First-principles data

[r2SCAN] LaAu (Cmcm, no. 63): volume per atom = 27.7 Å3/atom
[Boltzmann equation in the hybrid HSE06] Cd2Sn2Sb3P (C2) (remark: k-mesh untested): max-to-min anisotropy ratio of the phonon thermal conductivity at 300 K from HSE06 BTE calculations = 1.09, smallest eigenvalue of the HSE06 κl tensor at 300 K = 4.65 W/(m·K), orientationally averaged κph at T = 300 K from the BTE with HSE06 force constants = 4.90 W/(m·K)
[r2SCAN+U] Y2FeGaO6 (P2_1/c, no. 14), (111)-oriented surface: VBM depth below vacuum = 6.15 eV
[AMSET, without screening, in r2SCAN with spin-orbit coupling] Ga2GeTe (I-42d, no. 122), temperature: 300, carriers: electrons, doping: 19: S (AMSET, ne = 10¹⁹ cm⁻³, T = 300 K) = -109 μV/K
[r2SCAN+U] Dy2MnTcO6 (P2_1/c, no. 14): E_form = -2.98 eV per atom
[r2SCAN] Sc2OSe2 (Pnma): volume per atom = 18.7 Å3/atom
[r2SCAN] Mg2ZnO3 (P-3m1, no. 164): maximum directional lattice thermal conductivity at 300 K from the Boltzmann transport equation with r2SCAN = 14.30 W/(m·K)
[HSE06] cadmium tin phosphide chalcopyrite: calculated smallest direct band-gap energy Eg,dir = 1.14 eV, calculated fundamental gap including spin–orbit effects = 1.13 eV; vs experimental value: band gap 1.17 eV, band gap 1.23 eV (77 K, direct, A transition, photoluminescence)
[r2SCAN+rVV10, quasi-harmonic to first order] Nb3Te2 (I4/mmm, no. 139): coefficient of linear thermal expansion parallel to c at 300 K from DFT with the r2SCAN functional = 8.0 ×10⁻⁶ K⁻¹
[derived from Eliashberg theory (on r2SCAN's linear response, with PBEsol's spin-orbit correction)] Zr2GeAsTe2 (P-4m2, no. 115): thermodynamic critical magnetic field at 0 K = 0 mT
[r2SCAN] CrB-type SrSi (Cmcm): modulus of rigidity = 34 GPa, E = 82 GPa
[r2SCAN+U] Li2FeInO4 (I-4m2, no. 119): largest atom-resolved magnetic moment = 3.96 Bohr magnetons, magnetisation μ0M = 0.00 T, energy by which FM order is favored over the best competing order = -174 meV per magnetic atom
[r2SCAN+rVV10] CdAlBiTe (Pmn2_1, no. 31), temperature: 300: lattice thermal conductivity along the c axis at 300 K (BTE, r2SCAN) = 4.06 W/(m·K)
[r2SCAN] Y3GaSe2 (C2/m, no. 12): crystal density = 5.51 g/cm^3, energy relative to competing phases = 27 meV per atom, cohesion energy = 5.01 eV per atom, density of states at the Fermi level = 0.26 per eV per atom
[r2SCAN] Pd5TlP (P4/mmm, no. 123): E_form = -0.45 eV per atom
[r2SCAN] Cu2BeSnSe4 (I-4): r2SCAN high-frequency relative permittivity = 10.91
[HSE06] Ca3Al3N5 (P-1, no. 2): calculated smallest direct band-gap energy Eg,dir = 3.96 eV, crystal density = 3.11 g/cm^3, energy relative to competing phases = -7 meV per atom
[r2SCAN] Ti2V2C3 (R-3m): crystal density = 5.30 g/cm^3, energy relative to competing phases = 16 meV per atom, cohesion energy = 6.73 eV per atom, density of states at the Fermi level = 0.27 per eV per atom
[HSE06] Y4O4S3 (Amm2, no. 38): calculated band gap = 3.09 eV
[HSE06 with spin-orbit coupling where it matters, over all directions] Tl2BeGeTe4 (I-42m): electron effective mass = 0.72 m₀
[r2SCAN+D4] Cd3O(OH)4 (P-3m1, no. 164): static dielectric constant ε0 = 9.3
[r2SCAN+rVV10] Cu3TaTe3S (R3m, no. 160): calculated band gap = 1.20 eV
[rev-vdW-DF2] Bi2GeS4 (R-3m, no. 166): E_form = -0.36 eV per atom
[r2SCAN, with independent particles] MgPt3Ga3 (R-3): 248 nm k value of the film = 2.08, film refractive index at 248 nm = 1.77
[r2SCAN] MnCo2In4 (P4/mmm, no. 123): volume per atom = 18.2 Å3/atom
[r2SCAN] LiY12Co6 (Im-3, no. 204): E_form = -0.04 eV per atom
[G₀W₀@r2SCAN] Rb2HgAsI6 (Fm-3m, no. 225): G0W0/r2SCAN relative band narrowing at EF = -5 %, r2SCAN+G0W0 occupied QP bandwidth = 6.10 eV, G0W0 quasiparticle weight at the Fermi level (r2SCAN starting point) = 0.697
[r2SCAN+rVV10] BaIrIn2 (Cmcm, no. 63), (010)-oriented surface: workfunction = 2.12 eV
[r2SCAN] NiAl2 (Fm-3m): crystal density = 4.18 g/cm^3, energy relative to competing phases = 90 meV per atom, cohesion energy = 4.39 eV per atom, density of states at the Fermi level = 0.42 per eV per atom
[r2SCAN] LuPtSn (P-62m, no. 189): electrical resistivity due to phonon scattering at 300 K in the direction of highest conductivity, calculated with r²SCAN = 18.65 μΩ-cm
[HSE06] magnesium germanium phosphide (MgGeP2) (I-42d, no. 122), temperature: 300: phonon thermal conductivity along c at 300 K from Boltzmann transport calculations with the HSE06 hybrid functional = 26.34 W/(m·K)
[r2SCAN+rVV10] K2MnBr5 (I4mm) (remark: without LO-TO splitting): top zone-centre optical mode = 274 cm-1